Calculated properties

Within hybrid DFT (HSE06), AgAsF4 (P4/mmm) is found to have a photon energy at which the absorption coefficient reaches 10 μm⁻¹ of 5.644 eV, a power reflection coefficient at 589 nm of 8.111 %, a n at 589 nm of 1.796, an imaginary refractive index (589 nm) of 0.000, a n at 193 nm of 2.500 and an imaginary refractive index (193 nm) of 0.944. beta-SnS (biaxially strained by +1% in the (010) plane) was studied in GW (G0W0@r2SCAN), where its calculated E_g equals 1.01 eV. As measured, unstrained SnS (orthorhombic layered, Pnma) has a band gap of 1.15 eV (80 K, optical absorption). Within DFT-PBEsol, La1 Mg3 Zr2 (P4/mmm) is found to have a frequency of the lowest Γ-point optical mode (negative values denote imaginary frequencies) of 65.83 cm^-1. Ag2 Ni1 W3 (P4/mmm) was studied in MS-B86bl, where its formation enthalpy equals 0.48 eV atom⁻¹. Bi1 Cu6 Sn1 (P-6m2) was studied in hybrid DFT (HSE06), where its calculated E_g equals 0.00 eV. Within r2SCAN+D3(BJ), C1 O2 (Pnma) is found to have a mean atomic volume of 13.6 A^3/atom. Experimentally, C1 O2 (Pa-3) has a volume of 14.82 Å³/atom (150 K, diffraction). Within DFT-PBEsol, As2 Bi3 Ga3 In2 (Imm2) (biaxially strained by -0.75% in the (001) plane) is found to have a density of states within about 0.2 eV of the Fermi energy of 0.117 states/eV per atom, a strain-induced change in total energy of 0.773 meV atom⁻¹ and a ⟨σ_∥⟩ (tension positive) of -0.485 GPa. Within DFT-PBEsol, Cs1 K1 Na1 P1 (P-3m1) is found to have a Hill shear modulus of 7.25 GPa, a Young's modulus E in the Hill approximation of 17.61 GPa, a single-crystal elastic constant C11 of 33.37 GPa, a single-crystal elastic constant C12 of 11.17 GPa and a single-crystal elastic constant C13 of 8.20 GPa. Within BEEF-vdW, gamma-Cu3Sn (Fm-3m) is found to have a calculated E_g of 0.00 eV. Experiment gives Cu3Sn (phase not stated) a band gap of 0 eV (a metal, no gap). Cr1 Fe2 Ru1 (P4/mmm) was studied in DFT-PBEsol (remark: doubtful), where its magnetic moment equals 0.40 μ_B/atom. Within DFT (LDA), TeAs2 (P-3m1) (at 1.5 GPa) is found to have a mean atomic volume of 23.7 A^3/atom. Within DFT (r2SCAN), Co1 Cu1 Ni1 Ti1 (Pmmm) is found to have a S-wave velocity of the polycrystalline material of 3.471 km s⁻¹ and a θ_D from elastic constants of 509.1 K. Br4 C1 (I-42m) (at 1 gigapascals) was studied in SCAN+rVV10, where its mean atomic volume equals 26.8 A^3/atom. Experimentally, Br4 C1 (C2/c) at ambient pressure has a volume of 31.88 Å³/atom (diffraction). Hg2 Sn2 Sr3 (Immm) (at the lattice parameters of Sr3Zn2Sn2) was studied in DFT (r2SCAN), where its density of states within about 0.2 eV of the Fermi energy equals 0.426 states/eV per atom. SnPt2SSe5 (P3m1) was studied in mBEEF (remark: doubtful: it includes the strain energy of another functional's geometry), where its formation enthalpy equals -0.34 eV atom⁻¹. Within r2SCAN+rVV10, ZrTiSe3Te (Cm) (-2% biaxial strain in the (100) plane) is found to have a density of states within about 0.2 eV of the Fermi energy of 0.203 states/eV per atom, a strain-induced change in total energy of 8.155 meV atom⁻¹ and a ⟨σ_∥⟩ (tension positive) of -2.462 GPa.